compound & symmetry & case & functional & remark & result & observed \\
\hline
Mg2TaO3 & P-3m1 & - & HSE12 & doubtful: a missing or small moment may come from starting with too little spin, or none & theoretical band gap 0.00 eV & - \\
HfZrSe$_{2}$Te$_{2}$ & P$\bar{3}$m1 & biaxial ε$_{∥}$ = +1%, (0001) plane & rVV10 & - & lowest optical phonon at the zone centre (negative if imaginary) 21.92 cm⁻¹ & - \\
Ta$_{2}$AuAl & P4/mmm & - & rVV10 & - & formation energy -0.15 eV/atom & - \\
B20 manganese monogermanide & - & pressure: 15 GPa & PBEsol+DMFT & - & largest lasting moment of a d shell in the paramagnet 1.056 μB; largest instantaneous moment of a d shell 2.177 μB; mass enhancement of the quasiparticles 2.373 & - \\
tellurium disulfide (TeS$_{2}$) & R$\bar{3}$m & uniaxial [11$\bar{2}$0] strain of +2.4% & r2SCAN+D3(BJ) & - & volume 25.0 Å³/atom & - \\
herzenbergite (tin monosulfide) & - & uniaxial [001] strain of +2% & PBEsol & doubtful: it relaxed to a cell whose proportions differ from the given one's by over 8% & lowest optical phonon at the zone centre (negative if imaginary) 39.23 cm⁻¹; mean lattice thermal conductivity at 300 K 2.037 W/(m K); mean lattice thermal conductivity at 300 K with a single isotope of each element 2.077 W/(m K) & unstrained SnS (Pnma): thermal conductivity = 2.42 W/(m K) (single crystal, 300 K, light flash and DSC) \\
KMgCuSe$_{2}$ & P2/c & - & PET-OMat-S (machine-learned potential) & without LO-TO splitting & highest zone-center phonon 319 cm-1 & - \\
Hg$_{3}$Zn$_{5}$S$_{5}$Se$_{3}$ & P3m1 & biaxial ε$_{∥}$ = +1.2%, (0001) plane & Stillinger-Weber (force field) & - & energy relative to the unstrained cell 2.386 meV/atom; mean in-plane stress, positive in tension 1.401 GPa & - \\